{"formula": "Ba2SrHf3O9", "sg": "P4mm", "case": "on the lattice of Ba2SrTi3O9", "xc": "PBE", "remark": "without LO-TO splitting", "highest zone-center phonon [cm⁻¹]": 820}
{"formula": "CuInF4", "sg": "Cmmm", "xc": "PBE", "remark": "without LO-TO splitting", "highest zone-center phonon [cm⁻¹]": 367}
{"formula": "HCdOF", "sg": "P6_3mc", "xc": "PBE", "remark": "without LO-TO splitting", "highest zone-center phonon [cm⁻¹]": 3717}
{"formula": "WRe", "sg": "Cmmm", "xc": "SevenNet-l3i5 (machine-learned potential)", "remark": "without LO-TO splitting", "highest zone-center phonon [cm⁻¹]": 218}
{"formula": "TlAl2CAs", "sg": "P4mm", "xc": "rev-vdW-DF2", "remark": "without LO-TO splitting", "highest zone-center phonon [cm⁻¹]": 583}
{"formula": "wurtzite CdO", "sg": "P63mc", "xc": "PBE", "remark": "without LO-TO splitting", "highest zone-center phonon [cm⁻¹]": 422, "observed": "CdO (rocksalt, Fm-3m): highest zone-centre phonon = 262 cm⁻¹ (infrared measurements)"}
{"formula": "KLiPbN2", "sg": "P-4m2", "xc": "PET-MAD-S 1.6 (machine-learned potential)", "remark": "without LO-TO splitting", "highest zone-center phonon [cm⁻¹]": 474}
{"formula": "AgCuNiBi", "sg": "F-43m", "xc": "PET-OMat-S (machine-learned potential)", "remark": "without LO-TO splitting", "highest zone-center phonon [cm⁻¹]": 133}
{"formula": "ordered Sn0.25Si0.75C", "sg": "Cm", "xc": "GFN1-xTB (tight binding)", "remark": "without LO-TO splitting", "highest zone-center phonon [cm⁻¹]": 806}
{"formula": "B1 barium monotelluride", "xc": "PBE", "remark": "doubtful; without LO-TO splitting", "highest zone-center phonon [cm⁻¹]": 89}
{"formula": "tantalum(IV) sulfide", "case": "atomically thin sheet", "xc": "PBE", "remark": "without LO-TO splitting", "highest zone-center phonon [cm⁻¹]": 385}
{"formula": "CdCl2-type cobalt dichloride", "case": "uniaxially strained by +1.6% along [11-20], zero transverse strain", "xc": "vdW-DF-C09", "remark": "without LO-TO splitting", "highest zone-center phonon [cm⁻¹]": 267}
{"formula": "tetragonal perovskite barium titanium oxide", "case": "external pressure of 8 GPa", "xc": "PET-OMAD-S (machine-learned potential)", "remark": "without LO-TO splitting", "highest zone-center phonon [cm⁻¹]": 492, "observed": "BaTiO3 (P4mm) at ambient pressure: highest zone-centre phonon = 519 cm⁻¹ (polycrystal, Raman)"}
{"formula": "CaSbBr", "sg": "Fdd2", "xc": "PET-MAD-S 1.6 (machine-learned potential)", "remark": "without LO-TO splitting", "highest zone-center phonon [cm⁻¹]": 219}
{"formula": "Ga2Al5BN8", "sg": "P3m1", "xc": "MACE-MPA-0 (machine-learned potential)", "remark": "without LO-TO splitting", "highest zone-center phonon [cm⁻¹]": 1077}
{"formula": "ZrWTe8", "sg": "P422", "xc": "PET-OMat-S (machine-learned potential)", "remark": "without LO-TO splitting", "highest zone-center phonon [cm⁻¹]": 200}